| compound | space group | system | measured | functional | remark | result |
|---|---|---|---|---|---|---|
| zircon-type ScVO4 | I41/amd | +1% biaxial strain in the (001) plane | unstrained ScVO4 (I41/amd): volume 11.72 Å³/atom (diffraction) | PET-OMAD-S+D3(BJ) (machine-learned potential) | - | average volume per atom 11.6 Å³ per atom |
| Mg6Co2Ag | P-3m1 | - | - | r2SCAN | - | net spin moment 0.35 Bohr magnetons per atom |
| NbS₂ (niobium(IV) sulfide) | R3̄m, no. 166 | - | - | LDA | - | density of states N(E) averaged over approximately EF ± 0.2 eV 0.636 states/eV per atom; average Fermi velocity 4.182 10⁵ m/s |
| Pb₄Sn₂S₃Se₃ | Cm, no. 8 | - | - | LDA | - | ΔEf -0.55 eV atom⁻¹ |
| Nb2MoSiGe5 | C2 | - | - | LDA | doubtful: it includes the strain energy of another functional's geometry | ΔEf -0.38 eV atom⁻¹ |
| MnGa2Al6 | P-6 | - | - | PBEsol+DMFT | - | max. long-lived d moment (PM state) 0.293 μ_B; largest instantaneous d-shell magnetic moment 1.897 μ_B; ratio of the quasiparticle effective mass to the band mass 1.159 |
| CsK₂Cr₃Te₆ | C2/m, no. 12 | antiferromagnetic order between adjacent (100) planes | - | PBEsol | - | maximum atom-resolved spin moment 2.779 μ_B; energy difference ΔE relative to the ferromagnetically initialised solution 84.31 meV per Cr atom |
| SrMgAl₄ | F4̄3m, no. 216 | - | - | OFR2 | - | calculated energy gap 0.00 eV |
| FeGe₂ (iron digermanide) | P4/mmm, no. 123 | antiferromagnetic order between adjacent (100) planes | FeGe2 (I4/mcm): ordered moment 1.2 μB (for Fe) | r2SCAN | - | density of states N(E) averaged over approximately EF ± 0.4 eV 0.445 states/eV per atom; maximum atom-resolved spin moment 1.460 μ_B; total energy with respect to the ferromagnetically initialised solution 22.87 meV per Fe atom |
| C₂₄H₁₆S₂ | P2₁/c, no. 14 | external pressure of 2 GPa | C24H16S2 (P21/c) at ambient pressure: volume 10.14 Å³/atom (293 K, diffraction) | HSE06+D3 | - | average volume per atom 8.8 Å³ per atom |
| HfTiSiGe | P21/m | - | - | PBEsol | - | calculated energy gap 0.00 eV |
| Hf3Ru2Ni | I4/mmm | I4/mmm order with 56% unlike pairs | - | HSE06 | doubtful: it includes the strain energy of another functional's geometry | ΔEf -0.75 eV atom⁻¹ |
| La₃RhSe₂ | I4/mmm, no. 139 | - | - | PET-OMat-S (machine-learned potential) | - | average volume per atom 28.1 Å³ per atom |
| HgMoF6 | P63/mmc | - | - | rev-vdW-DF2 | - | lowest photon energy hν with α ≥ 10 μm⁻¹ 0.735 eV; reflectance (589 nm) 4.219 %; refractive index n (λ = 589 nm) 1.517; extinction coefficient at 589 nm 0.000; refractive index n (λ = 193 nm) 1.308; extinction coefficient at 193 nm 0.865 |
| AgInSe2 | P42/m | +1% uniaxial strain along [100] | unstrained AgInSe2 (chalcopyrite, I-42d): density 5.81 g/cm³ (X-ray) | HSE06 | - | cell parameter along the c axis 6.884 Å; ρ 4.084 g/cm3; average nearest-neighbor distance 2.523 Å; shortest Ag–X distance (X in the first shell) 2.491 Å; longest center-to-vertex distance in the Ag coordination polyhedron 2.492 Å; mean ε_trans -0.095 % |
| Ba₂ZnAl | Imm2, no. 44 | (100) biaxial strain, ε∥ = -2.25%, ε⊥ = 0 | - | PBEsol | - | half-trace of the in-plane stress tensor (compression negative) -1.823 GPa |
| AgSi₂As₃ | Cc, no. 9 | - | - | PET-OMat-S (machine-learned potential) | - | bulk modulus B0 62 GPa |
| KAgO2 | Cmcm | - | - | r2SCAN0 | - | calculated energy gap 3.57 eV |
| SrGa₂P₂ | P6₃/mmc, no. 194 | - | - | r2SCAN+D3(BJ) | - | calculated smallest direct gap 0.892 eV |
| La₃PtPd₈ | R3̄m, no. 166 | - | - | r2SCAN+SOC | - | ΔEf -0.81 eV atom⁻¹ |
| Rb₂RuF₆ | P3̄m1, no. 164 | - | - | PBEsol | - | bulk modulus B0 25 GPa |
| MnCoSi | Cm, no. 8 | - | - | PBEsol+DMFT | not the ground state | calculated energy gap 0.00 eV |
| CrNiSi | Pnma, no. 62 | parallel (FM) spin order | - | HSE06 | - | net spin moment 1.21 Bohr magnetons per atom |
| K₄CdAsP | R3m, no. 160 | in the K₄ZnAsP lattice | - | SCAN | - | electron band mass 0.28 m₀ |